## Mg3ScGaO6 in R3m
PBE results
volume: 12.0 Å^3/atom

## HfZr3O8 in Pmm2, #25, +2% uniaxial strain along [001]
r²SCAN results
a-axis lattice constant: 3.586 Å
cell length b: 7.169 Å
cell parameter along the c axis: 5.317 Å
crystal density: 7.048 g/cc
average nearest-neighbour interatomic distance: 2.060 Å
minimum first-shell distance around O: 2.050 Å

## Ag6InSn in P4/mmm
WC results
remark: doubtful
DOS within ~0.2 eV of EF: 0.346 states/eV per atom

## Ru2Co2Cu3Al7 in P4mm
PBE results
E_form: -0.45 eV atom⁻¹

## NbGaS4 in R-3m, #166, on the lattice of InNbS4
PBEsol results
average nearest-neighbour interatomic distance: 2.559 Å
mean bond length between the Ga site and its 6 nearest neighbours: 2.751 Å

## HfCoSi2 in Pmmm, on the lattice of HfTiSi2
PBE results
magnetization M: 0.17 μB/atom

## FeBa2As2 in Ibam, #72
PBE results
E_form: -0.79 eV atom⁻¹

## olivine FePO4 in Pnma, #62
PBEsol results
remark: not the ground state
DOS within ~0.4 eV of EF: 0.334 states/eV per atom
spin polarization P close to the Fermi level: -33.68 %
maximum spin magnetic moment on a single atom: 3.873 Bohr magnetons
experiment: ordered moment = 4.15 μB (for Fe, at 2 K, by neutron diffraction, on a powder)

## Y3Sc4N7 in Cm, #8
PET-OMat-S (machine-learned potential) results
G_VRH: 129.3 GPa
VRH Young's modulus: 309.6 GPa

## 2H-GaP
PBEsol results
a-axis lattice constant: 3.832 Å
cell parameter along the c axis: 6.317 Å
crystal density: 4.163 g/cc
average nearest-neighbour interatomic distance: 2.351 Å
experiment: GaP (P63mc): a = 3.839, c = 6.34 Å (nanostructure, powder X-ray diffraction); GaP (cubic -43m, F-43m): density = 4.13 g/cm³

## Mg4I5Br3, atomically thin sheet, +1.5% biaxial strain in its plane
HSE06@PBE results
EA: 2.52 eV

## WSSe in P-3m1, #164
GFN1-xTB (tight binding) results
bulk modulus B: 59 GPa